First-principles data

Ba3Ga4O9 (space group C2) by r²SCAN => mass density 4.93 g/cc, energy relative to competing phases 72 meV atom⁻¹, E_coh 5.11 eV atom⁻¹
Ir3AsS4 (space group Cc) by r²SCAN => shear modulus 101 GPa, Young's modulus E 255 GPa
monoclinic Ca₂CrRuO₆ (space group P2₁/c), transition: Curie by r2SCAN linear response, Monte Carlo => Curie point from linear-response theory 420 K
tetragonal LiAuF₄ (space group I4/mcm) by HSE => calculated direct band gap 3.98 eV
SrLuNi8B2 (space group P6/mmm) by r²SCAN => net spin moment 0.00 Bohr magnetons per atom
rhombohedral RbPrSe₂ (space group R-3m) by r2SCAN+rVV10 (remark: 4f moments left out) => net spin moment 0.00 Bohr magnetons per atom
CdNpF6 (space group Fm-3m) by r²SCAN => largest site-resolved magnetic moment 2.57 μB, volume magnetization μ0M 0.00 T
bismuthinite (Bi₂S₃) by HSE => calculated bandgap 2.02 eV; vs observed: band gap = 1.3 eV (orthorhombic)
LaCo2B3 (space group I4/mmm) by r²SCAN => calculated bandgap 0.00 eV
gamma-Ag₂WO₄ by r2SCAN+rVV10 => mass density 7.69 g/cc, energy relative to competing phases 31 meV atom⁻¹, E_coh 5.13 eV atom⁻¹; vs observed: Ag2WO4 (high-temperature, Pnn2): density = 7.88 g/cm³
MgSiSe3 (space group C2/m) by HSE => calculated direct band gap 3.39 eV
BaCuGaH6 (space group P3m1) by r²SCAN => net spin moment 0.00 Bohr magnetons per atom
monoclinic ScZrNiSi₂ (space group C2/m) by r²SCAN => shear modulus 86.5 GPa, Young's modulus E 216 GPa
tetragonal ordered Cs₀.₅K₀.₅MnP (space group P4/nmm) by r²SCAN => mass density 3.78 g/cc, energy relative to competing phases -1 meV atom⁻¹, E_coh 3.14 eV atom⁻¹
tetragonal K₃CoF₆ (space group I4/m), without spin polarization by r2SCAN+U => calculated direct band gap 3.92 eV
tetragonal KTl₂PdCl₅ (space group P4/mmm), transition: Néel by PBE force theorem => Curie-Weiss temperature ΘCW from force-theorem exchange parameters -95 K, force-theorem magnon bandwidth 203 meV, force-theorem magnon velocity 101.7 km s⁻¹
triclinic Li₄Fe₃F₁₂ (space group P1) by r2SCAN+U => energy relative to competing phases 29 meV atom⁻¹
scacchite (MnCl₂), gap: HSE06, wavelength: 589, thickness: 500 by r2SCAN+U+rVV10 with independent particles and HSE06's gap, at long wavelengths => zero-frequency IPA refractive index n(0) 1.82, static birefringence Δn (IPA) 0.046; vs observed: refractive index = 1.622 (powder, at 589 nm, along c, grain immersion in white light)
monoclinic U₂O₅ (space group C2/m) by r2SCAN+U => mass density 9.81 g/cc; vs observed: U2O5 (β, hexagonal): density = 10.76 g/cm³
hexagonal La₃EuSb₂Te₃ (space group P6₃/mcm) by GGA-PBE => net spin moment 0.81 Bohr magnetons per atom
ScNbO4 (space group I41md) by r²SCAN => bulk modulus B0 203 GPa
rhombohedral Li₂CoGaGe (space group R3m) by a learned potential, on a structure that the potential relaxed and DFT didn't => volume of the MLFF-optimized structure without DFT optimization 12.98 Å³/atom, formation energy from a machine-learning potential on its own relaxed structure without DFT relaxation -0.294 eV atom⁻¹, machine-learned force field energy above the hull of competing phases (MLFF-optimised geometry, not optimised by DFT) 57 meV atom⁻¹
orthorhombic CuPdS₂ (space group Pmna) by r²SCAN => calculated bandgap 0.00 eV
K2PtCl6-type Rb₂HfCl₆ by HSE => calculated direct band gap 5.49 eV
CsPb2ScO6 (space group C2/m) by r2SCAN+rVV10 => calculated direct band gap 2.17 eV
monoclinic AsOBr (space group C2) by HSE => calculated bandgap 4.07 eV
rhombohedral ZnPdF₆ (space group R-3) by r²SCAN => enthalpy of formation -1.90 eV atom⁻¹
cubic SrCaPb (space group F-43m) by HSE => enthalpy of formation -0.61 eV atom⁻¹
Mn2VF6 (space group P-31m) by HSE => net spin moment 0.78 Bohr magnetons per atom
orthorhombic Li₂MnO₂ (space group Immm) by r²SCAN => largest site-resolved magnetic moment 2.58 μB, volume magnetization μ0M 0.00 T, lowest energy among non-FM spin configurations, referenced to FM -64.7 meV per magnetic atom
beta-CdIn₂Se₄ (space group I-4) by r2SCAN+rVV10 => net spin moment 0.00 Bohr magnetons per atom
orthorhombic CaAu₂O₃ (space group Pccm) by r²SCAN => net spin moment 0.00 Bohr magnetons per atom